Calculated properties

Ni5Fe4Ge3 in Imm2, no. 44 by r2SCAN → E_form -0.14 eV/atom
MnNiAc2O6 in Fm-3m, no. 225 by r2SCAN+U fit to orders, mean field → mean-field estimate of the Curie point from Jij fitted to spin-configuration energies 531 K
Hf2KAsSe3 in P-1, no. 2 by r2SCAN → mean atomic volume 29.4 Å³ per atom
V2TlF7 in P-1, no. 2 by r2SCAN+rVV10 → highest magnetic moment on any atom 1.61 μB, magnetic polarization J 0.00 T, energy change from FM to the most stable non-FM ordering -7 meV per magnetic atom
TlLiO2 in I4_1/amd, no. 141 by PBE → E_form -1.08 eV/atom
MnRhAs in P4/nmm by r2SCAN → net magnetization 1.19 μB per atom
PtSeS in Pca21 by r2SCAN+rVV10 → net magnetization 0.00 μB per atom
Ca2Ge (dicalcium germanide) in Fm-3m, no. 225, temperature: 900, doping: 20 by scattering in proportion to the density of states in r2SCAN with spin-orbit coupling → Seebeck coefficient α with DOS-proportional scattering at an n-type carrier density of 10²⁰ cm⁻³ and 900 K -190 uV/K, Seebeck coefficient α at 900 K for 10²⁰ cm⁻³ hole doping with relaxation time τ ∝ 1/DOS 488 uV/K
CsAgCu2Te2 in P-1 by HSE06 → computed bandgap 1.27 eV
RuTiP in Pnma, no. 62, no spin by r2SCAN → mean atomic volume 13.7 Å³ per atom
Ca in P6/mmm by r2SCAN → mean atomic volume 43.7 Å³ per atom [measured: Ca (Fm-3m): volume 43.34 Å³/atom (diffraction)]
NaFeO2 (sodium ferrite) in Fd-3m, no. 227 by r2SCAN → E_form -1.40 eV/atom [measured: Na2Fe2O4 (phase not stated): formation enthalpy -1330.5 kJ/mol (298 K)]
NbAlN2 in P6_3mc, no. 186 by r2SCAN → net magnetization 0.00 μB per atom
Hg2Se in C2/c, no. 15 by optB86b-vdW → mean atomic volume 27.1 Å³ per atom
Eu2IF3 in P4/nmm, no. 129 by r2SCAN+rVV10 → mean atomic volume 20.9 Å³ per atom
Ni2AlSi in P63/mmc, compare: mixture by RPBE against the same mixture → energy above the competing-phase mixture (RPBE) 2 meV/atom